Simulation summary

crystal	symmetry	case	method	calculated band gap [eV]	lab value
BiCuOTe	P4/nmm	(100)-oriented surface, 10.0 Å film	PBE+D3(BJ)	0.00	bulk BiCuOTe (P4/nmm): band gap = 0.4 eV (optical measurement)